Simulation summary

Ba2PdCu3Ga4 in P-4m2 by HSE12s → computed band gap 0.0 eV
Ti8CoPd3 in P4/mmm by PBEsol+DMFT → largest lasting moment of a d shell in the paramagnet 0.333 μB, largest instantaneous moment of a d shell 1.666 μB, mass enhancement of the quasiparticles 1.263
beta-magnesium molybdate, +3% strain applied along the [100] axis by SevenNet-l3i5 (machine-learned potential) → volume 14 Å³ per atom [expt.: unstrained MgMoO4 (C2/m): volume = 13.23 Å³/atom (293 K, diffraction)]
C10H6N4O4 in Fmmm, under an applied pressure of 1 GPa by HSE06+D3(BJ) → computed band gap 3.0 eV
Li2InGaSe2Te2 in Fmm2 by DFT-HSE06 → volume 28 Å³ per atom
TaIr3O8 in R-3 by SevenNet-0 (machine-learned potential) → bulk modulus 265 GPa
Li2CuTaSe2S2 in Fmm2 by DFT-HSE06 → volume 22 Å³ per atom
TaW2S4Se2 in Cm by OFR2 → density of states within about 0.2 eV of the Fermi level 0.351 states/eV per atom
La2NiZnO6 in R-3 by DFT-r2SCAN → computed smallest direct gap 1.435 eV
Sc2In3YSb6 in P3m1 by MACE-MPA-0 (machine-learned potential) → volume 28 Å³ per atom
AuS in P21/c by DFT-PBEsol → volume 20 Å³ per atom
RhCoZnAl in F-43m by MACE-MPA-0 (machine-learned potential) → volume 13 Å³ per atom